{"formula": "Cu2BaSiS4", "sg": "I-42m, #121", "xc": "DFT (LDA)", "remark": "without LO-TO splitting", "highest phonon wavenumber at q = 0 (without LO–TO splitting) [1/cm]": 522}
{"formula": "ordered Hg0.75Zn0.25Te", "sg": "I-42m, #121", "xc": "DFT-PBEsol", "remark": "without LO-TO splitting", "highest phonon wavenumber at q = 0 (without LO–TO splitting) [1/cm]": 173}
{"formula": "ZnLa2Si", "sg": "Amm2, #38", "xc": "DFT-PBEsol", "remark": "without LO-TO splitting", "highest phonon wavenumber at q = 0 (without LO–TO splitting) [1/cm]": 286}
{"formula": "InAgPtPd", "sg": "I4/mmm, #139", "xc": "DFT-PBEsol", "remark": "without LO-TO splitting", "highest phonon wavenumber at q = 0 (without LO–TO splitting) [1/cm]": 196}
{"formula": "ZnP2", "sg": "P6_3/mmc, #194", "xc": "DFT (LDA)", "remark": "without LO-TO splitting", "highest phonon wavenumber at q = 0 (without LO–TO splitting) [1/cm]": 401}
{"formula": "Ga5P4Sb", "sg": "Imm2", "case": "+1% biaxial strain in the (100) plane, other dimensions held", "xc": "GFN1-xTB (tight binding)", "remark": "without LO-TO splitting", "highest phonon wavenumber at q = 0 (without LO–TO splitting) [1/cm]": 324}
{"formula": "Mg2Si", "sg": "Fm-3m", "case": "+3% biaxial strain in the (110) plane, other dimensions held", "observed": "unstrained Mg2Si (Fm-3m): highest zone-centre phonon = 266.9 cm⁻¹ (300 K, infrared-active TO mode)", "xc": "PBEsol+D3(BJ)", "remark": "without LO-TO splitting", "highest phonon wavenumber at q = 0 (without LO–TO splitting) [1/cm]": 285}
{"formula": "ordered Hf0.5Zr0.5WGe", "sg": "I4mm, #107", "case": "keeping the HfZrV2Ge2 lattice", "xc": "DFT-PBEsol", "remark": "without LO-TO splitting", "highest phonon wavenumber at q = 0 (without LO–TO splitting) [1/cm]": 285}